DFT results

RPBE gives La3Ni intermetallic (space group Pnma) a formation enthalpy of -0.19 eV/atom. Experimentally, it has a formation enthalpy of -52.1 kJ/mol.
HSE06 hybrid DFT gives chalcopyrite cadmium germanium phosphide a length of lattice vector a of 5.761 angstrom and a c-axis lattice parameter of 10.843 angstrom. Experimentally, CdGeP2 (I-42d) has a = 5.74 Å.
r2SCAN0 predicts that zircon-type gadolinium vanadate has a length of lattice vector a of 7.187 angstrom and a c-axis lattice parameter of 6.314 angstrom. Experimentally, it has a = 7.21, c = 6.346 Å (298 K, powder XRD).
r2SCAN meta-GGA gives SmPd2Al3 intermetallic (space group P6/mmm) a longitudinal sound speed c_l of 5.50 km s⁻¹, a v_T of 3.09 km s⁻¹ and a Debye temperature of 392 K.
revPBE+D3 predicts that Bi2Ge3O9 (space group P63/m) has a B_0 of 48 GPa.
B3LYP gives D022 VNi3 (space group I4/mmm) a length of lattice vector a of 3.521 angstrom and a c-axis lattice parameter of 7.222 angstrom. In experiments on it, a = 3.543, c = 7.221 Å.
r2SCAN meta-GGA gives karrooite (magnesium dititanate) (space group Cmcm) a B_0 of 178 GPa. In the lab, it shows a bulk modulus of 165 GPa (karrooite, pseudobrookite type, ordered cations, isothermal, K' fixed at 4, high-pressure X-ray diffraction).
OFR2 predicts that Hf5Sn3 intermetallic (space group P63/mcm) has a formation enthalpy of -0.41 eV/atom.
LAK gives hexagonal holmium manganite (space group P63cm) (remark: 4f moments left out) a magnetic moment per atom of 0.27 μ_B/atom.
revPBE+D3 predicts that β-cadmium tellurite has a formation enthalpy of -1.06 eV/atom. When CdTeO3 (phase not stated) is measured, the formation enthalpy is -645.6 kJ/mol (crystalline).
QSGW gives lead sesquioxide (Pb2O3) (space group P21/c) (on the r2SCAN structure) a calculated band gap of 2.73 eV.
DFT (PBE) predicts that alpha-AgGaO2 (space group R-3m) has a G (polycrystalline average) of 46.7 GPa, an isotropic Young's modulus of 126 GPa, a Poisson's ratio (polycrystalline average) of 0.346, an elastic tensor component C11 of 219 GPa, an elastic tensor component C12 of 80.9 GPa and an elastic tensor component C13 of 68.4 GPa.
revPBE predicts that C15 ZrMo2 (space group Fd-3m) has a B_0 of 183 GPa. In experiments on it, the bulk modulus is 200.4 GPa.
r2SCAN meta-GGA predicts that vacancy-ordered layered perovskite cesium bismuth bromide has a formation enthalpy of -1.43 eV/atom.
B3LYP predicts that monoclinic CuF2 (space group P21/c) (remark: in its own antiferromagnetic order) has a magnetic moment per atom of 0.00 μ_B/atom.
PBE+D3 gives trippkeite copper(II) metaarsenite a formation enthalpy of -0.96 eV/atom.